Computed values

RbAgSe (space group Pnma) / r²SCAN+rVV10 / total (electronic + ionic) dielectric constant 5.6
BrMgNZn (space group Cmcm) / r2SCAN / formation enthalpy -0.87 eV atom⁻¹
Sb2O3 (space group P42/nmc) / HSE06 / computed E_gap 2.83 eV; vs experimental value: Sb2O3 (Fd-3m): optical gap 4.0 eV (roughly, for indirect transitions, at an unstated temperature, by optical measurements)
FNaO2Se (space group Cc) / r²SCAN, of the electrons alone, at long wavelengths / optical refractive index 1.629 / double refraction 0.096
GaPSeS3 (space group P21/c) / r²SCAN+rVV10 / mass density 3.19 g/cm^3
boron thiophosphate (space group I222) / r²SCAN+rVV10, averaged at 300 K / avg. mh* 1.619 m0
F2NSc2 (space group P-3m1) / PBE / magnetization M 0.00 μ_B/atom
RbNa2Au3Bi2 (space group P-3m1) / r²SCAN+rVV10 / magnetization M 0.00 μ_B/atom
N2SeTh2 (space group P-3m1) / r2SCAN / shear modulus of elasticity 63 GPa / tensile modulus 162 GPa
Mg3Ti2B10 (space group P6/mmm) / PBEsol / phonon contribution to the resistivity at room temperature along the best-conducting axis 5.95 uOhm cm / resistivity anisotropy ρ_max/ρ_min 4.84 / phonon-limited electrical resistivity at 77 K from the Ziman formula 0.13 uOhm cm / temperature coefficient of resistivity (TCR) due to electron-phonon scattering at room temperature 0.637 % per K / electron mean free time in the Drude model at room temperature 29.6 fs / plasma frequency (PBEsol) 4.52 eV
Ga2O4Sn (space group Ama2), spin-paired calculation / r2SCAN / volume per atom 14.8 Å³ per atom
CaMgZn (space group Pnma), wavelength: 350, thickness: 10 / PBEsol / plasma energy (minimum over polarisation directions) 3.85 eV / intermediate-to-maximum principal plasma frequency ratio 0.75 / power reflection coefficient at 350 nm 56 % / plasmonic figure of merit −ε′/ε″ at 350 nm 1.07 / CIE 1976 lightness (L*) 90 / CIELAB a* 1
Zn(NH3)CN2 (space group P2_12_12_1) / r²SCAN+rVV10 / formation enthalpy -0.27 eV atom⁻¹
Br3CaISr (space group P2_1) / r²SCAN+rVV10 / lowest zone-center optical phonon frequency 43 1/cm / highest phonon frequency at Γ with the non-analytical term correction 218 1/cm / mean wavenumber of the polar vibrational modes 102 1/cm
In3LiTi2 (space group P4/mmm) / PBEsol / logarithmic average phonon frequency ω_log 15.1 meV / λ⟨ω²⟩ 118 meV²
sulvanite-type copper niobium sulfide / DD-r²SCANH with spin-orbit coupling / computed E_gap 2.97 eV
CuBe2BS4 (space group Pmn21) / HSE06 / computed E_gap 3.66 eV
cadmium thiogallate (CdGa2S4) / r²SCAN+rVV10 / mass density 4.03 g/cm^3 / decomposition energy ΔEd (compound minus competing phases) -30 meV/atom / cohesive energy (E_coh) 3.66 eV atom⁻¹; vs experimental value: density 4.03 g/cm³ (defect chalcopyrite)
PbF2 (space group P63mc) / r²SCAN, for one domain at 0 K / unsigned longitudinal piezoelectric modulus d in the c direction 25.3 pC/N
F4La2Te (space group R-3m) / r2SCAN / computed E_gap 2.41 eV
Sc2WO6 (space group P21212) / r2SCAN (remark: without LO-TO splitting) / maximum zone-center phonon frequency (no LO-TO splitting) 848 1/cm
Y2H2O (space group P-3m1) / phonons alone in r²SCAN, at 300 K / electron λ_mfp (300 K, r2SCAN) 13.0 nm
potassium aluminium tetrafluoride (space group Cm), spin-paired calculation / r2SCAN / formation enthalpy -3.63 eV atom⁻¹
Ba2SiTe4 (space group P21/m) / G0W0 with spin-orbit coupling / computed E_gap 2.17 eV
Mg2RhSr2 (space group P2_1/m), wavelength: 633, thickness: 10 / PBEsol, for the best-conducting or the mean polarisation / energy ħω_pl of the lowest plasma resonance (highest-conductivity or mean polarisation) 7.02 eV
CaSnO3 (space group R3c) / r2SCAN / DOS effective mass of electrons mde 0.40 m0 / m*e along the lightest axis 0.35 m0 / electron effective mass in the heaviest direction 0.44 m0 / interband spacing to the next-higher band at the electron band edge 3.43 eV / density of states effective mass of holes mdh 5.18 m0 / smallest principal effective mass of holes 2.22 m0
CaPb (space group P4/mmm) / PBEsol / phonon contribution to the resistivity at room temperature along the best-conducting axis 12.20 uOhm cm / resistivity anisotropy ρ_max/ρ_min 3.18 / phonon-limited electrical resistivity at 77 K from the Ziman formula 3.59 uOhm cm / temperature coefficient of resistivity (TCR) due to electron-phonon scattering at room temperature 0.34 % per K / electron mean free time in the Drude model at room temperature 7.9 fs / plasma frequency (PBEsol) 6.26 eV
KO9TaW2 (space group Cm) / r²SCAN, of the electrons alone, at long wavelengths / optical refractive index 2.127 / double refraction 0.097
SSi3Zr5 (space group P6_3/mcm) / PBEsol / magnetization M 0.00 μ_B/atom
HgCr2O4 (space group Fd-3m) / r²SCAN+U, averaged at 300 K / avg. mh* 5.48 m0
alpha-aluminum(III) oxide (space group R-3c) / r2SCAN / conduction-band effective mass 0.40 m0
zinc germanium diphosphide (space group Pna2_1) / r2SCAN / computed min. direct gap 1.49 eV; vs experimental value: ZnGeP2 (chalcopyrite, I-42d): smallest direct gap 2.34 eV (298 K, at Gamma)